Computed values

| formula | space group | case | method | result | experiment |
|---|---|---|---|---|---|
| GaSc2Si | #38 | spin-orbit: if heavy | DFT-r2SCAN | electrical resistivity of a square nanowire 8 nm wide at 300 K (r2SCAN, with any SOC correction) 18.9 micro-ohm cm | - |
| BeCd4Te5 | #82 | - | DFT-r2SCAN | electronic part of the relative permittivity at the r²SCAN level 7.46 | - |
| Al2Ca3Ge3O12 | #142 | - | DFT-r2SCAN | calculated energy gap 4.3 eV | Al2Ca3Ge3O12 (garnet, Ia-3d): optical gap = 6.0 eV (approximate, absorption edge near 210 nm, diffuse reflectance) |
| LiNi12O13 | C2/m | - | DFT-r2SCAN | maximum local magnetic moment 1.60 μB; μ_0M 0.00 T; magnitude of the spin polarization at the Fermi level 0.00 %; FM stabilisation energy against the most favourable competing order -125 meV per magnetic atom | - |
| MgSi5P2(1 1 2) | #115 | - | r2SCAN+rVV10 | surface formation energy 1.3 J m⁻² | - |
| 1T-SnSe2 | - | - | DD-r2SCANH with spin-orbit coupling | calculated energy gap 1.4 eV | band gap = 1.0 eV (1T layered hexagonal (trigonal), optical absorption) |
| YSm5N4 | #13 | - | DFT-r2SCAN | modulus of rigidity (G) 43 GPa; Young's modulus 111 GPa | - |
| Ir3NiLa2 | #166 | - | DFT-r2SCAN | mass per unit volume 13.81 g/cm^3; energy above the convex hull of competing phases -6 meV atom⁻¹; atomisation energy per atom 6.33 eV atom⁻¹; DOS at E_F 0.57 per eV per atom | - |
| ZnHf2Ge2As2(1 1 2) | #115 | - | DFT-r2SCAN | surface formation energy 1.1 J m⁻² | - |
| Y2N | #166 | - | rev-vdW-DF2 | mass per unit volume 5.15 g/cm^3; energy above the convex hull of competing phases 61 meV atom⁻¹; DOS at E_F 0.71 per eV per atom | - |
| CaScAuB3C3Bi | R3 | (0001) surface | DFT-r2SCAN | surface formation energy 1.1 J m⁻² | - |
| MoTi3C3 | #63 | - | DFT-r2SCAN | root-mean-square Fermi speed ⟨v_F²⟩^(1/2) 3.64 10⁵ m/s; a-axis plasma frequency 2.64 eV; plasma energy along the b direction 3.32 eV; Drude plasma frequency for E ∥ c 2.81 eV | - |
| alpha-MnSO4 | - | - | r2SCAN+U | V/N 12 Å3/atom | volume = 12.09 Å³/atom (diffraction) |
| Al4GaAs5 | #156 | temperature: 300 | r2SCAN+rVV10 | c-axis phonon thermal conductivity κ_ph at T = 300 K (Boltzmann transport equation, r²SCAN meta-GGA) 29.50 W/m-K | - |
| TaZr7N8 | #187 | - | linear response in r2SCAN | electron-phonon coupling strength 0.54 | - |
| AgBiGe2Se4 | Cm | - | r2SCAN+D4 | net spin moment 0.0 Bohr magnetons per atom | - |